hybrid DFT (HSE06) predicts that Mn₂RuAl₃ (P4/mmm, No. 123) has a net moment of 1.29 μB per atom.

hybrid DFT (HSE06) gives MgNiO₂ (I4₁/amd, No. 141) (ε_biax = -1% in the (001) plane) (remark: not the ground state) a net moment of 0.50 μB per atom.

DFT (LDA) gives Cs₂KRuH₆ (Fm-3m, No. 225) a net moment of 0.10 μB per atom.

DFT-PBEsol gives MnNi3Ga2 (P-3m1) (+1.5% biaxial strain in the (0001) plane, other dimensions held) a net moment of 0.65 μB per atom.

HSE12 gives VFeF₆ (R-3, No. 148) a net moment of 0.38 μB per atom.

DFT-PBEsol gives Ru₂Al (P-3m1, No. 164) (remark: not the ground state) a net moment of 0.33 μB per atom.

DFT (r2SCAN) gives B2 FeV (ε_biax = -2% in the (001) plane) (remark: doubtful) a net moment of 0.40 μB per atom. In experiments on unstrained FeV (Pm-3m), the net moment is 0.41 μB/atom (roughly).

DFT (r2SCAN) predicts that TaCo₃ (Fmmm, No. 69) has a net moment of 0.74 μB per atom.